Formula; Space group; System; Method; Remark; Work function φ [eV]; measured
VFe; Pm-3m; (110) surface, 8.0 Å film; r²SCAN+rVV10; doubtful; 4.52; -
(110)-oriented B2 MnNi surface; -; 8.1 Å film; revPBE; -; 4.27; -
ordered W0.5Mo0.5SSe; -; substitutional P impurity at the Se site (next to 1 Mo and 2 W) in a sheet, 1 in 12; r²SCAN+rVV10; doubtful; 6.07; -
AuPd; -; slab cut parallel to the (11-20) plane, about 7 Å thick ({110} on the underlying cubic axes), with Ag for the outermost Pd; DFT-PBE; -; 4.79; -
CrO2; -; slab cut parallel to the (100) plane, about 9 Å thick, with S for the outermost O; DFT-PBEsol; -; 5.73; -
Ag3Ni; -; slab cut parallel to the (111) plane, about 9 Å thick; WC; -; 4.74; -
(010)-oriented Cu5Ni surface; C2/m; 11.3 Å film; DFT (r2SCAN); -; 4.50; -
TiAl; Pmmm; (110) surface, 9.5 Å film; DFT-PBEsol; -; 4.36; -
ordered Hf0.5Ti0.5Te1.5Se0.5; -; atomically thin sheet; DFT (LDA); -; 5.13; -
MnReGe2; P21; (001) surface, 14.4 Å film; DFT (r2SCAN); doubtful; 4.72; -
KLiNb2Se4; P-3m1; (11-20) surface, 3.5 Å film; DFT-PBEsol; -; 3.82; -
BaSi; -; slab cut parallel to the (001) plane, about 10 Å thick, with La for the outermost Ba; DFT-PBE; -; 2.92; -
ordered W0.5Mo0.5GeSi; -; slab cut parallel to the (100) plane, about 8 Å thick (on the ordered crystal's own axes), with Hf for the outermost Ge; DFT (LDA); -; 3.08; -
1T-S2Ta; -; atomically thin sheet, 2 layers; DFT-PBEsol; -; 5.19; S2Ta (P-3m1): work function = 5.2 eV
NaPtInPb; F-43m; (110) surface, 7.3 Å film; DFT (LDA); -; 3.37; -
ZrTi2; P6/mmm; (10-10) surface, 4.0 Å film; DFT-PBE; -; 3.58; -
(111)-oriented face-centered cubic Ag surface; -; 14.0 Å film; DFT (r2SCAN); -; 4.41; work function = 4.6 eV (single crystal, (111) face, UPS secondary electron cutoff)
(10-10)-oriented AlCNb2 MAX phase surface; -; 8.0 Å film; DFT-PBEsol; -; 4.20; -
AsCd2I; P3m1; atomically thin sheet, 3 layers; DFT (LDA); doubtful; 4.17; -
(100)-oriented orthorhombic perovskite CaO3Ru surface; -; 11.1 Å film; DFT (r2SCAN); -; 4.51; -
(010)-oriented AuCuSn2 surface; Imm2; 16.0 Å film; DFT-PBE; -; 4.42; -
ferrite (Fe); -; (110) surface plane, 4.0 Å film; DFT-PBE; -; 4.79; work function = 5.12 eV ((110) face)
orthorhombic Te2W; -; atomically thin sheet, 1 layer; r²SCAN+D3(BJ); -; 4.61; Te2W (Pmn21): work function = 4.9 eV ((001) face, laser ARPES)
(110)-oriented NbW4 surface; I4/mmm; 9.0 Å film; DFT-PBEsol; -; 4.77; -